Computed values

formula & space group & theory & result & expt. \\
\hline
MgIrIn4 & Pmma & DFT-r2SCAN & mean net atomic charge of Mg from Bader analysis 1.46 e; mean net atomic charge of Ir from Bader analysis -1.64 e; mean net atomic charge of In from Bader analysis 0.04 e & - \\
AuCa$_2$P$_2$ & C2/m & DFT-HSE06 & calculated electronic band gap 0.00 eV & - \\
Pt$_6$MnTi$_5$ & Immm & DFT-r2SCAN & formation energy from the elements -0.94 eV/atom & - \\
Rh$_3$Ni$_2$Ca & P6/mmm & DFT-r2SCAN & absorption cross section per particle volume (C$_{abs}$/V) for a small sphere immersed in water, 400 to 700 nm 12 μm²/μm³; absorption cross section per particle volume (C$_{abs}$/V) for a small sphere immersed in water, 700 to 1350 nm 3.1 μm²/μm³ & - \\
Y$_6$Sr$_7$SF$_{30}$ & R$\bar{3}$ & DFT-r2SCAN & conduction-band density-of-states effective mass 19 m_e; conduction-band effective DOS at 300 K 2e+21 cm⁻³; ΔE to next CB 0.00 eV; DOS effective mass m*$_{DOS}$ (holes) 26 m_e; effective DOS N$_v$ (T = 300 K) 3.3e+21 cm⁻³; valence-band separation E$_{v1}$ − E$_{v2}$ 0.00 eV & - \\
Y$_8$P$_3$Te$_3$Se & R$\bar{3}$m & r2SCAN+rVV10 & EFG tensor eigenvalue V$_{zz}$ for P -0.41 ×10²¹ V/m²; asymmetry parameter of the electric field gradient at P 0.68; EFG tensor eigenvalue V$_{zz}$ for Te -3.77 ×10²¹ V/m²; asymmetry parameter of the electric field gradient at Te 0.02; EFG tensor eigenvalue V$_{zz}$ for Se -0.93 ×10²¹ V/m²; asymmetry parameter of the electric field gradient at Se 0.00 & - \\
α-PbMgNa$_2$ & - & DFT-r2SCAN & volume per atom 28.5 Å3/atom & volume 28.75 Å³/atom (293 K, diffraction) \\
In$_2$Ag$_2$CaBa & P$\bar{3}$m1 & DFT-r2SCAN & imaginary part of the dielectric constant due to interband transitions at 3 eV 6.1; imaginary part of the dielectric constant due to interband transitions at 5 eV 5.1 & - \\